DFT results

YbVO4 (space group I41/amd) by optB86b-vdW => spin moment at the Yb site 0.82 Bohr magnetons
NbYbSr₂O₆ (space group P2₁/c) by r2SCAN+D4 => spin moment at the Yb site 0.94 Bohr magnetons
Yb2Ti2O7 (space group Fd-3m) by r2SCANh => spin moment at the Yb site 0.95 Bohr magnetons; vs lab value: ordered moment = 0.95 μB (for Yb, at 0.06 K, by neutron diffraction, on a powder)
Yb₃K₆P₅S₂₀ (space group C2/c) by DFT (LDA) => spin moment at the Yb site 0.59 Bohr magnetons